{"formula": "marcasite-type ruthenium diarsenide", "sg": "Pnnm", "case": "under biaxial strain of +2% in the (001) plane", "xc": "SevenNet-l3i5+D3(BJ) (machine-learned potential)", "lowest Γ-point phonon frequency excluding acoustic modes (imaginary reported as negative) [cm-1]": 85.62}
{"formula": "Na2TaNbO6", "sg": "R3", "xc": "DFT-PBE", "conduction-band effective mass [m_e]": 0.73}
{"formula": "Ag2AlGaSe4", "sg": "I-4", "xc": "DFT-PBEsol", "volume [Å^3/atom]": 24.5}
{"formula": "Nb (niobium metal)", "sg": "Im-3m", "measured": "volume = 18.07 Å³/atom (diffraction)", "xc": "SCAN", "volume [Å^3/atom]": 18.1}
{"formula": "Mo2CSi", "sg": "R-3m", "xc": "DFT-PBEsol", "enthalpy of formation [eV atom⁻¹]": -0.16}
{"formula": "Cd2HgSe3", "sg": "I-4m2", "xc": "Stillinger-Weber (force field)", "volume [Å^3/atom]": 27.8}
{"formula": "Ca2AuN", "sg": "Fm-3m", "xc": "DFT-r2SCAN", "enthalpy of formation [eV atom⁻¹]": -0.35}
{"formula": "CsLuS2", "sg": "R-3m", "xc": "revPBE+D3(BJ)", "conduction-band effective mass [m_e]": 0.44}
{"formula": "2H-copper gallium oxide", "measured": "CuGaO2 (delafossite): optical gap = 3.6 eV (direct absorption edge)", "xc": "PBEsol+D3(BJ)", "computed VBM–CBM gap [eV]": 0.89}
{"formula": "SmNiFeIn2", "sg": "I-4m2", "xc": "DFT-PBEsol", "net magnetization [Bohr magnetons per atom]": 1.62}
{"formula": "HfZrPtAl", "sg": "F-43m", "xc": "DFT-PBE", "computed VBM–CBM gap [eV]": 0.00}
{"formula": "Hf3NbN4", "sg": "C2/c", "xc": "PET-MAD-S 1.6 (machine-learned potential)", "incompressibility [GPa]": 231}
{"formula": "MgGeO3", "sg": "R32", "case": "+2.4% biaxial strain in the (0001) plane, other dimensions held", "measured": "unstrained MgGeO3 (Pbca): optical gap = 5.68 eV (polycrystal, 295 K, diffuse reflectance)", "xc": "DFT-HSE06", "computed VBM–CBM gap [eV]": 4.31}
{"formula": "PtRhAl4", "sg": "P4/mmm", "case": "+4.5% uniaxial deformation along [100], cell otherwise fixed", "xc": "DFT-PBEsol", "computed VBM–CBM gap [eV]": 0.00}
{"formula": "MoSTe", "sg": "R3m", "xc": "r2SCAN+rVV10", "remark": "without LO-TO splitting", "maximum zone-center phonon frequency (no LO-TO splitting) [cm-1]": 415}
{"formula": "NbMoS4", "sg": "Pmma", "case": "at 2 GPa", "xc": "rVV10", "volume [Å^3/atom]": 18.6}